Simulation summary

Calculations on rhombohedral SrSnPCl in R3m with DFT-PBEsol (remark: without LO-TO splitting) yield a highest optical phonon frequency at Γ of 273 1/cm.
With DFT-PBEsol, we obtain for B1 LiCl ((111) plane strained biaxially by +3%) a volume of 16.9 Å3/atom. Experiment gives unstrained LiCl (Fm-3m) a volume of 17.00 Å³/atom (diffraction).
With DFT-PBEsol, we obtain for rock-salt ZrN a mass density of 7.449 g/cm3, an avg. NN distance rNN of 2.272 Å, an a of 4.544 Å and a mean bond length between the Zr site and its 6 nearest neighbours of 2.272 Å. Measurements on it find a density of 7.34 g/cm³ (rock-salt (B1), theoretical density from lattice constant) and a = 4.567 Å (NaCl type).
Calculations on SnSiC2 in P3m1 with DFT (LDA) (remark: without LO-TO splitting) yield a highest optical phonon frequency at Γ of 852 1/cm.
With PBE0, we obtain for trigonal CdAl2SnO6 in P-3m1 ((0001) plane strained biaxially by -1.5%) a calculated VBM–CBM gap of 1.34 eV.
Calculations on hexagonal In2Ga in P-62m with WC yield a N(E) within ~0.2 eV of EF of 0.504 states/eV per atom.
Calculations on LaCuOSe in P4/nmm with DFT-PBEsol yield an a of 4.017 Å, a unit cell dimension c of 8.643 Å, a mass density of 7.084 g/cm3, an avg. NN distance rNN of 2.420 Å, a shortest Se–X distance (X in the first shell) of 2.483 Å and a longest Se–X distance (X = first-shell neighbor) of 2.483 Å. As measured, it has a = 4.066, c = 8.812 Å.
With PBE0@PBE, we obtain for a sheet of Sb2S3 (+1.5% biaxial strain in its plane) a CBM depth below vacuum of 3.73 eV.
With revTPSS, we obtain for hexagonal SiSn in P63/mmc (remark: doubtful) an average band velocity magnitude at EF of 9.980 10⁵ m/s.
With DFT-PBEsol, we obtain for rhombohedral MgZn3O4 in R3m (uniaxial strain ε = -3% along [1-100]) a unit cell dimension c of 31.65 Å, a mass density of 5.025 g/cm3, an avg. NN distance rNN of 1.966 Å, a shortest Zn–X distance (X in the first shell) of 1.969 Å, a longest Zn–X distance (X = first-shell neighbor) of 1.978 Å and a mean strain normal to the load axis of 1.118 %.
With DFT-PBE, we obtain for In6PAs3Sb2 in P3m1 (-3.6% biaxial strain in the (0001) plane, other dimensions held) a strain-induced change in total energy of 32.64 meV per atom and a ⟨σ∥⟩ (tension positive) of -4.770 GPa.
With MACE-MPA-0 (machine-learned potential), we obtain for GeSc2Te4 in I-4m2 (at 3 GPa) a volume of 27.9 Å3/atom.
With DFT-PBE, we obtain for monoclinic WO3 in P21/c a calculated VBM–CBM gap of 1.21 eV. Measurements on WO3 (P21/c) find a band gap of 2.8 eV (monoclinic).
Calculations on Li2W2O7 in P-1 (-2% biaxial strain in the (001) plane) with DFT (r2SCAN) yield a strain-induced change in total energy of 4.369 meV per atom and a ⟨σ∥⟩ (tension positive) of -2.425 GPa.
Calculations on cubic Ba2LuNbO6 in Fm-3m with DFT (r2SCAN) yield a volume of 14.7 Å3/atom.
Calculations on rhombohedral CsBiF6 in R-3 with PBE+D3 yield a calculated minimum vertical band gap of 2.917 eV.
With DFT-PBE, we obtain for tetragonal BaIn4Ga3 in P4/mmm a N(E) within ~0.2 eV of EF of 0.353 states/eV per atom.
Calculations on tetragonal CGeSi14 in P-42m with GFN1-xTB (tight binding) yield a lowest optical-branch frequency at the BZ center (negative for an imaginary mode) of 93.67 1/cm.
With PET-MAD-S 1.6 (machine-learned potential), we obtain for cadmoselite (CdSe) ((0001) plane strained biaxially by -0.8%) (remark: without LO-TO splitting) a highest optical phonon frequency at Γ of 186 1/cm.
With PET-MAD-S 1.6 (machine-learned potential), we obtain for Ge3Sn3N8 in Imm2 (remark: without LO-TO splitting) a highest optical phonon frequency at Γ of 845 1/cm.
Calculations on tetragonal K2ZnSiSe4 in I-4 with PBE+D3(BJ)+U yield an electron effective mass m* of 0.29 m_0.
With DFT-PBEsol, we obtain for LiH in Fm-3m (-2% biaxial strain in the (001) plane) a volume of 7.6 Å3/atom. Measurements on unstrained LiH (Fm-3m) find a volume of 8.45 Å³/atom (diffraction).
With DFT-PBEsol, we obtain for AuSb2 in Fm-3m (on the lattice of AuGa2) an avg. NN distance rNN of 2.634 Å and a mean bond length between the Sb site and its 4 nearest neighbours of 2.634 Å.
Calculations on rhombohedral Ta2Nb3N5 in R-3m with DFT-PBE yield a N(E) within ~0.2 eV of EF of 0.417 states/eV per atom.
With PBE+U, we obtain for CrWO5 in P4/n a volume of 13.0 Å3/atom.
Calculations on Zr2Si3C5 in P3m1 with PET-OMat-S (machine-learned potential) yield a Hill-averaged shear modulus GH of 49.88 GPa, an E_VRH of 135.8 GPa, an elastic tensor component C11 of 305.2 GPa, an elastic tensor component C12 of 82.14 GPa, an elastic tensor component C13 of 82.85 GPa and an elastic tensor component C33 of 365.6 GPa.
With r²SCAN0, we obtain for CsSrF3 in Pm-3m a calculated VBM–CBM gap of 9.67 eV.
With DFT (r2SCAN), we obtain for HfO2 in P3121 a ΔHf of -3.51 eV atom⁻¹. Experimentally, HfO2 (phase not stated) has a formation enthalpy of -1140 kJ/mol (293 K).
Calculations on orthorhombic TiVSi4 in F222 (with the lattice vectors of TiNbSi4) with DFT (r2SCAN) yield a N(E) within ~0.2 eV of EF of 0.328 states/eV per atom.
With DFT-PBEsol, we obtain for orthorhombic Ta2Nb3C2N3 in Amm2 ((001) plane strained biaxially by +1.2%) a volume of 11.1 Å3/atom.
Calculations on FeAg in R-3m with EAM (force field) yield a volume of 14.9 Å3/atom.
Calculations on orthorhombic EuPt2CP in Cmcm with PBE+U yield an a of 4.117 Å, a b-axis length of 11.59 Å and a unit cell dimension c of 7.121 Å.